PBEsol gives Ta substituting for Ca in K2NiF4-type Ca2SiO4 (1 out of 10) (remark: doubtful: two programs disagree under PBEsol) a largest spin moment on one atom of 1.283 μB.
PBEsol gives BaLaNiRuO6 (100) (space group I-4) (11.1 Å slab) a largest spin moment on one atom of 1.479 μB.
r2SCAN+rVV10 gives TaCrN (10-10) (space group P31m) (8.7 Å slab) a largest spin moment on one atom of 2.419 μB.
HSE06 gives a (010) film of CaMgO2 (about 9 Å thick, with Cu for the outermost Mg) a largest spin moment on one atom of 0.705 μB.
r2SCAN-L gives CeAgGe (space group P6_3mc) a largest spin moment on one atom of 0.892 μB. In experiments on it, the ordered moment is 1.6 μB (for Ce, neutron powder diffraction).
r²SCAN predicts that a neutral vacancy on the Si sublattice (site 2 of 2) in Si2GeN4 (space group P2_1/m) (28 atoms per supercell) (remark: doubtful) has a largest spin moment on one atom of 0.667 μB.
r²SCAN predicts that Ca2LaRuO6 (space group R-3) has a largest spin moment on one atom of 2.110 μB.
HSE06 gives Ho2CP2O2 (space group C2/m) a largest spin moment on one atom of 3.951 μB.